At the PBEsol level, PbF2 [Fm-3m] shows a Poisson's ratio νH in the Hill approximation of 0.359, a polycrystalline longitudinal sound velocity of 3.709 km/s, a vt (polycrystal) of 1.742 km/s and a θD from elastic constants of 226.7 K. Experimentally, PbF2 (Fm-3m) has a Poisson's ratio of 0.334 (fluorite, single crystal, 298 K, Hill average of single-crystal constants, resonance), a longitudinal speed of sound of 3.407 km/s (fluorite, single crystal, 298 K, Hill average of single-crystal constants, resonance), a transverse speed of sound of 1.717 km/s (fluorite, 300 K, Hill average of single-crystal elastic constants, ultrasonic pulse) and a Debye temperature of 219 K (cubic). According to LDA, γ-titanium monoaluminide has a DOS near EF (about ±0.2 eV) of 0.910 states/eV per atom, a mean Fermi velocity ⟨vF⟩ of 3.670 10⁵ m/s, a directionally averaged bare plasma frequency of 5.022 eV, a Drude ħω_p (ab-plane component) of 5.214 eV, a c-axis unscreened plasma energy of 4.615 eV and a direction-averaged ρλ of 8.351 10⁻¹⁶ Ω m². At the PET-OMAD-S (machine-learned potential) level, tetragonal RuNi [P4/mmm] shows a compression modulus of 273 GPa. At the r2SCAN level, fcc iridium [Fm-3m] (under +6.75% shear between [001] and [110]) shows a λep of 0.515 and an electron mean free path at room temperature of 7.138 nm. Measurements on unstrained Ir (Fm-3m) find an electron–phonon coupling constant of 0.34 (by McMillan's formula, inverted McMillan formula from Tc and the Debye temperature). At the PBEsol level, cubic In2Au [Fm-3m] shows an electron-phonon resistivity at 300 K of 8 μΩ·cm. Experimentally, it has a resistivity of 8 μΩ cm (295 K, quoted from Jan et al.). According to PBEsol, tetragonal PbCaLi2O4 [I-42m] has a minimum optical phonon frequency ω_min at the Γ point (imaginary modes negative) of 176.2 cm-1, an average electronic part of the relative permittivity of 4.659 and an orientationally averaged refractive index in the long-wavelength limit of 2.158. At the PBEsol level, B20 CoSi [P213] shows a crystallographic density Dx of 6.846 g/cm^3, an average nearest-neighbour interatomic distance of 2.297 Å, a unit cell dimension a of 4.387 Å and a mean distance d_avg of the 13 nearest atoms from the Co site of 2.511 Å. Measurements on it find a density of 6.506 g/cm³ (FeSi type) and a = 4.447 Å (FeSi type (B20), X-ray diffraction). At the SevenNet-0 (machine-learned potential) level, tetragonal AlRu2Si [P4/mmm] (1:1 superlattice) shows a formation energy from the elements of -0.7 eV per atom. According to modified Tersoff (force field), hexagonal diamond elemental silicon (-3% isotropic strain within the (10-10) plane) has a mean atomic volume of 19 Å^3/atom. When unstrained Si (Fd-3m) is measured, the volume is 20.02 Å³/atom (diffraction). According to PBEsol, cubic SnNi2Zr [Fm-3m] has a crystallographic density Dx of 8.995 g/cm^3, an average nearest-neighbour interatomic distance of 2.697 Å, a unit cell dimension a of 6.229 Å and a mean distance d_avg of the 8 nearest atoms from the Zr site of 2.697 Å. As measured, SnNi2Zr (Fm-3m) has a density of 8.82 g/cm³ (MnCu2Al type (Heusler), X-ray density, X-ray powder diffraction) and a = 6.276 Å (diffraction). At the WC level, GaIn2 [Fm-3m] shows a mean atomic volume of 25 Å^3/atom. According to PBE, trigonal NbRuN2 [P-3m1] (remark: doubtful: it includes the strain energy of another functional's geometry) has a formation energy from the elements of 0.0 eV per atom. At the PBEsol level, 2H-carborundum (under 2 GPa pressure) shows an elastic stiffness coefficient c33 of 557.6 GPa, an elastic stiffness coefficient c44 of 150.8 GPa, a Poisson's ratio νH in the Hill approximation of 0.182, a polycrystalline longitudinal sound velocity of 12.14 km/s, a vt (polycrystal) of 7.568 km/s and a θD from elastic constants of 1143 K. In experiments on SiC (phase not stated) at ambient pressure, the Poisson's ratio is 0.14 (ceramic grade SiC-2), the longitudinal speed of sound is 13.06 km/s (approximate), the transverse speed of sound is 7.52 km/s (ceramic, 293 K, sintered) and the Debye temperature is 1200 K (298 K). At the EAM (force field) level, rhombohedral Al2W3Ti3 [R32] shows a mean atomic volume of 17 Å^3/atom. At the MS2 level, trigonal ordered Mg0.5Zn0.5Se [P3m1] (+1% isotropic strain within the (0001) plane) shows a reciprocal of the direction-averaged inverse hole effective mass of 0.394 mₑ. At the GW (G0W0 from PBE) level, zincblende gallium monophosphide [F-43m] shows a calculated energy gap of 2.0 eV. Experiment gives GaP (F-43m) a band gap of 2.25 eV (p-type). According to HSE06, ScAlN2 [R-3m] has a calculated energy gap of 1.9 eV. At the PBEsol level, TiMo3 [P4/mmm] (remark: without LO-TO splitting) shows a highest optical phonon frequency at Γ of 303 cm-1. According to PBEsol, AlB2-type ScB2 [P6/mmm] (+2.25% shear strain between [11-20] and [1-100]) has a λep of 0.305 and an electron mean free path at room temperature of 13.73 nm. At the HSE06+D3(BJ) level, wurtzite zinc monoxide (+1.2% isotropic strain within the (0001) plane) shows a calculated smallest valence-to-conduction band gap at the same k-point of 2.515 eV. In experiments on unstrained ZnO (wurtzite, P63mc), the band gap is 3.44 eV (low temperature). According to PET-MAD-S 1.6 (machine-learned potential), cubic AlTi3B [Pm-3m] has a formation energy from the elements of -0.4 eV per atom. At the PET-OMat-S (machine-learned potential) level, β-LiAl [Fd-3m] (-1.5% uniaxial strain along [111]) shows a mean atomic volume of 16 Å^3/atom. At the r2SCAN level, CsKCl2 [P4/mmm] shows a calculated energy gap of 5.2 eV. According to PBEsol, GaBAs2 [P-4m2] (remark: doubtful: the cell and its end members may not have kept one structure) has a ΔH_mix relative to GaAs (F-43m) and BAs (F-43m) of 190.8 meV/atom.